First-principles data

Experiment gives MgAl2O4 (Fd-3m) a volume of 9.45 Å³/atom (diffraction). r²SCAN predicts that MgAl2O4 in P3m1 has an average volume per atom of 9.4 Å^3/atom.